Simulation summary

Crystal	Symmetry	System	Method	Volume per atom [Å3/atom]	experiment
δ′-dititanium nitride	-	-	DFT-PBE	12.7	volume 12.58 Å³/atom (diffraction)
In2AlGaO6	R3	-1% biaxial strain in the (0001) plane	DFT-PBEsol	10.5	-
SSeTe2Zn4	P4/mmm	-	DFT-PBE	21.3	-
fcc magnesium metal	-	-	PET-MAD-S 1.6 (machine-learned potential)	22.9	Mg (P63/mmc): volume 23.24 Å³/atom (diffraction)
AlNb4Te8	F-43m	-	PET-OMAD-S (machine-learned potential)	26.2	-
Cd2Hg3Se2Te3	Imm2	+1.5% biaxial strain in the (001) plane	Stillinger-Weber (force field)	31.8	-
MnFeAs	P-62m	+1% biaxial strain in the (0001) plane	DFT-PBEsol	12.5	unstrained MnFeAs (P-62m): volume 13.38 Å³/atom (diffraction)
TaN (tantalum mononitride)	P63mc	-	MS2	12.8	TaN (P6/mmm): volume 11.31 Å³/atom (diffraction)
MgCd5S3Te3	Pm	+1.2% biaxial strain in the (001) plane	PET-OMat-S (machine-learned potential)	30.7	-
C3Hf2Zr	Cmcm	-1.6% biaxial strain in the (001) plane	DFT-PBE	12.4	-
BaO9Pb2Sn3	P4/mmm	+1.5% uniaxial strain along [110]	SevenNet-l3i5 (machine-learned potential)	14.4	-
Al5CuMoW	P4/mmm	+1.5% biaxial strain in the (110) plane	SevenNet-l3i5 (machine-learned potential)	15.1	-